SnGeO2 (P4/nmm) by rVV10 -> computed bandgap 1.1 eV
ordered Sc<sub>0.5</sub>In<sub>0.5</sub>N (R-3m), +0.8% equibiaxial strain in (0001) by HSE03 -> computed bandgap 3.0 eV
indium aluminum oxide (InAlO<sub>3</sub>) (R3m), -3% equibiaxial strain in (11-20) by WC -> computed bandgap 2.2 eV
hafnium tantalum nickel silicide (Hf<sub>2</sub>TaNi<sub>2</sub>Si<sub>3</sub>) (Cm), -1.6% equibiaxial strain in (001) by DFT-PBEsol -> computed bandgap 0.0 eV
GeGa<sub>4</sub>Te<sub>7</sub> (P-3m1), under uniaxial strain of -3% in the [1-100] direction, other dimensions fixed by rev-vdW-DF2 -> computed bandgap 0.0 eV
TiTaGeSi<sub>3</sub> (C222), -4.5% biaxial strain in (010), no Poisson relaxation by LDA+SOC -> computed bandgap 0.0 eV
indium sulfide (InS) (P-6m2) by PBE+D3(BJ) -> computed bandgap 0.7 eV; vs lab value: InS (β, orthorhombic, Pnnm): band gap 2.07 eV (indirect)
GaB2N2P (P3m1) by DFT-r2SCAN -> computed bandgap 1.0 eV
lithium gold oxide (Li<sub>3</sub>AuO<sub>3</sub>) (P4<sub>2</sub>/mnm) by DFT-r2SCAN -> computed bandgap 2.2 eV
D023 ZrAl<sub>3</sub>, pressure: 2.5 GPa by DFT-PBEsol -> computed bandgap 0.0 eV; vs lab value: ZrAl3 (tetragonal, I4/mmm) at ambient pressure: band gap 0 eV (a metal, no gap)
ordered CsSn<sub>0.5</sub>Ge<sub>0.5</sub>Br<sub>1.5</sub>Cl<sub>1.5</sub> (Pmmm) by DFT (LDA) (remark: doubtful: the gap is so narrow that the bands may be crossed or inverted) -> computed bandgap 0.1 eV
gallium aluminum nitride (GaAl<sub>2</sub>N<sub>3</sub>) (P3m1) by GW (G0W0@LDA) -> computed bandgap 4.2 eV; vs lab value: GaAl2N3 (alloy, P63mc): band gap 4.87 eV (film, optical transmittance and reflectance)
BaPdZnAs2 (C2/m), +2.4% biaxial strain in the (001) plane by DFT-PBE -> computed bandgap 0.0 eV
potassium tantalum niobium oxide (K<sub>3</sub>Ta<sub>2</sub>NbO<sub>9</sub>) (P4/mmm), +1% equibiaxial strain in (110) by HSE06@PBE -> computed bandgap 3.5 eV
CdZnS2 (P3m1) by PBE+D3(BJ) -> computed bandgap 1.6 eV
CdI2-type MgCl<sub>2</sub>, +1% equibiaxial strain in (0001) by r2SCAN+D3(BJ) -> computed bandgap 6.3 eV; vs lab value: unstrained MgCl2 (R-3m): band gap 9.2 eV